{"formula": "Sc3InGa2N6", "sg": "Cm, #8", "xc": "DFT (PBEsol)", "bulk modulus [GPa]": 206}
{"formula": "TaW2MoN4", "sg": "Amm2, #38", "xc": "PET-OMat-S (machine-learned potential)", "bulk modulus [GPa]": 360}
{"formula": "SrCaCd4Sb4", "sg": "C2/m", "xc": "MACE-MPA-0 (machine-learned potential)", "bulk modulus [GPa]": 39}
{"formula": "bismuth tribromide", "sg": "C2/m, #12", "xc": "SevenNet-0+D3(BJ) (machine-learned potential)", "bulk modulus [GPa]": 12}
{"formula": "FeCoNi", "sg": "P3m1", "experiment": "FeCoNi (alloy, Fm-3m): bulk modulus = 177 GPa (from single-crystal sound velocities)", "xc": "PET-OMat-S (machine-learned potential)", "bulk modulus [GPa]": 168}
{"formula": "WCoMo2", "sg": "C2/m, #12", "xc": "EAM (force field)", "bulk modulus [GPa]": 216}
{"formula": "Pb4SeS3", "sg": "Pm-3m", "xc": "DFT (PBE)", "bulk modulus [GPa]": 51}
{"formula": "HfSn3Se8", "sg": "P-3m1", "xc": "PBE+D3(BJ)", "bulk modulus [GPa]": 34}
{"formula": "Mg3La3Tl2Ga", "sg": "P-6, #174", "xc": "PET-OMat-S (machine-learned potential)", "bulk modulus [GPa]": 46}
{"formula": "Sc4CN3", "sg": "Pm-3m, #221", "xc": "MACE-MPA-0 (machine-learned potential)", "bulk modulus [GPa]": 171}
{"formula": "Mn8Ru4Si3Ge", "sg": "P-43m, #215", "xc": "SevenNet-l3i5 (machine-learned potential)", "bulk modulus [GPa]": 219}
{"formula": "Pt2CoNi5", "sg": "Immm, #71", "xc": "EAM (force field)", "bulk modulus [GPa]": 204}
{"formula": "Al6Sb2PAs3", "sg": "Cm, #8", "xc": "MACE-MPA-0 (machine-learned potential)", "bulk modulus [GPa]": 70}
{"formula": "Cd2HgS2Se", "sg": "Cm, #8", "xc": "Stillinger-Weber (force field)", "bulk modulus [GPa]": 60}
{"formula": "SrHfRu2Ge2", "sg": "Pmn21, #31", "xc": "PET-OMat-S (machine-learned potential)", "bulk modulus [GPa]": 69}
{"formula": "ordered Sn0.5Si0.5O2", "sg": "Pmmm, #47", "xc": "DFT (PBEsol)", "bulk modulus [GPa]": 228}
{"formula": "MgHgZnTe3", "sg": "P3m1, #156", "xc": "DFT (PBE)", "bulk modulus [GPa]": 37}
{"formula": "Y2InCu", "sg": "P4/mmm, #123", "xc": "DFT (PBEsol)", "bulk modulus [GPa]": 70}
{"formula": "Co4Sb3AsS4", "sg": "R3, #146", "xc": "PET-OMat-S+D3(BJ) (machine-learned potential)", "bulk modulus [GPa]": 136}
{"formula": "Hf2Zr2WC5", "sg": "R-3m, #166", "xc": "PET-OMat-S (machine-learned potential)", "bulk modulus [GPa]": 248}
{"formula": "Sr3Sc2S6", "sg": "I4/mmm", "xc": "PET-MAD-S 1.6 (machine-learned potential)", "bulk modulus [GPa]": 53}
{"formula": "Ni2BiAsP2", "sg": "P21, #4", "xc": "PET-OMat-S (machine-learned potential)", "bulk modulus [GPa]": 106}
{"formula": "Hf2ZrSnSi4O16", "sg": "P-4m2, #115", "xc": "SevenNet-0 (machine-learned potential)", "bulk modulus [GPa]": 205}
{"formula": "CuPt-ordered In0.5Ga0.5Sb", "xc": "SevenNet-l3i5 (machine-learned potential)", "bulk modulus [GPa]": 32}
{"formula": "rock-salt ScN", "sg": "Fm-3m", "experiment": "bulk modulus = 221 GPa (powder, synchrotron XRD in a diamond anvil cell to 53.9 GPa)", "xc": "DFT (r2SCAN)", "bulk modulus [GPa]": 214}
{"formula": "marcasite-type osmium diphosphide", "sg": "Pnnm, #58", "xc": "PET-OMat-S (machine-learned potential)", "bulk modulus [GPa]": 205}
{"formula": "InGaAsBi", "sg": "R3m, #160", "xc": "PET-OMAD-S (machine-learned potential)", "bulk modulus [GPa]": 44}
{"formula": "HfZr2CN2", "sg": "I4mm, #107", "xc": "SevenNet-0 (machine-learned potential)", "bulk modulus [GPa]": 242}
{"formula": "In2Ga3AlSb2As4", "sg": "Cm", "xc": "MACE-MPA-0+D3(BJ) (machine-learned potential)", "bulk modulus [GPa]": 59}
{"formula": "Sn5Sb", "sg": "Cm, #8", "xc": "MACE-MPA-0 (machine-learned potential)", "bulk modulus [GPa]": 47}
{"formula": "Al4BAs5", "sg": "Imm2, #44", "xc": "SevenNet-0 (machine-learned potential)", "bulk modulus [GPa]": 71}
{"formula": "YHf2B6", "sg": "R-3m, #166", "xc": "PET-OMAD-S (machine-learned potential)", "bulk modulus [GPa]": 208}